Q: What does PET-MAD-S 1.6 (machine-learned potential) give for Rh<sub>3</sub>Ge<sub>2</sub> in P-3m1?
A: The ΔE<sub>f</sub> is -0.49 eV/atom.

Task: estimate the r2SCAN+rVV10 result for CdHfN2 in P3m1.
Answer: ΔE<sub>f</sub> -1.02 eV/atom

Q: What does HSE06 give for YSc<sub>2</sub>InN<sub>4</sub> in P4/mmm (remark: doubtful: it includes the strain energy of another functional's geometry)?
A: The ΔE<sub>f</sub> is -1.40 eV/atom.

Q: What does LDA give for Y<sub>3</sub>Ir<sub>2</sub>Pd in P4/mmm?
A: The ΔE<sub>f</sub> is -0.85 eV/atom.

Q: What does r2SCAN-L give for BaSbH in R3m?
A: The ΔE<sub>f</sub> is -0.74 eV/atom.

Task: estimate the SevenNet-l3i5 (machine-learned potential) result for SrZrP<sub>2</sub>O<sub>8</sub> in C2/m.
Answer: ΔE<sub>f</sub> -2.81 eV/atom

Task: estimate the r2SCAN-L result for Hf<sub>2</sub>InGa in P4/mmm.
Answer: ΔE<sub>f</sub> -0.29 eV/atom

Q: What does PBEsol give for Ge<sub>4</sub>SSe<sub>3</sub> in Pmmm?
A: The ΔE<sub>f</sub> is -0.25 eV/atom.

Q: What does LDA give for Sc<sub>2</sub>Ti<sub>3</sub>Ir in R-3m (remark: doubtful: it includes the strain energy of another functional's geometry)?
A: The ΔE<sub>f</sub> is -0.28 eV/atom.

Q: What does BLYP give for MgPd<sub>2</sub>Ga in P4/mmm (remark: doubtful: it includes the strain energy of another functional's geometry)?
A: The ΔE<sub>f</sub> is -0.61 eV/atom.

Task: estimate the vdW-DF3-opt2 result for PtCuAgZn in P4mm.
Answer: ΔE<sub>f</sub> -0.15 eV/atom

Task: estimate the PBEsol result for ZrTi<sub>2</sub>N<sub>3</sub> in P4/nmm.
Answer: ΔE<sub>f</sub> -1.86 eV/atom

Q: What does r²SCAN give for La<sub>3</sub>Cd in Pm-3m?
A: The ΔE<sub>f</sub> is -0.16 eV/atom.

Q: What does PBEsol give for GaAl4Sb5 in R3m?
A: The ΔE<sub>f</sub> is -0.12 eV/atom.

Task: estimate the LDA result for Sc<sub>2</sub>In<sub>2</sub>S in R-3m.
Answer: ΔE<sub>f</sub> -1.08 eV/atom

Q: What does PET-OMAD-S+D3(BJ) (machine-learned potential) give for InGaAlP<sub>3</sub> in Imm2?
A: The ΔE<sub>f</sub> is -0.33 eV/atom.

Task: estimate the PET-OMAD-S (machine-learned potential) result for BaCuZn<sub>2</sub> in R-3m.
Answer: ΔE<sub>f</sub> -0.13 eV/atom

Task: estimate the r²SCAN result for CdPbF<sub>6</sub> in R-3.
Answer: ΔE<sub>f</sub> -2.25 eV/atom

Task: estimate the r2SCAN+SOC result for NaScSTe in Cc.
Answer: ΔE<sub>f</sub> -1.61 eV/atom

Task: estimate the r²SCAN result for Sr<sub>2</sub>PbO<sub>4</sub> in Cmce.
Answer: ΔE<sub>f</sub> -2.23 eV/atom
In experiments on Sr2PbO4 (Pbam), the formation enthalpy is -1565 kJ/mol (powder, 298.15 K, isoperibol solution calorimetry in 6M HCl).

Q: What does HSE06 give for HgAlTeI in P3m1?
A: The ΔE<sub>f</sub> is -0.51 eV/atom.

Task: estimate the PBEsol result for HgSn3S2Te2 in Cm.
Answer: ΔE<sub>f</sub> -0.21 eV/atom

Q: What does r²SCAN give for Ca<sub>2</sub>C<sub>4</sub>N<sub>4</sub>Se<sub>3</sub>S in P1?
A: The ΔE<sub>f</sub> is -0.44 eV/atom.

Q: What does GAM give for In3Al2P2As3 in R3m?
A: The ΔE<sub>f</sub> is 0.03 eV/atom.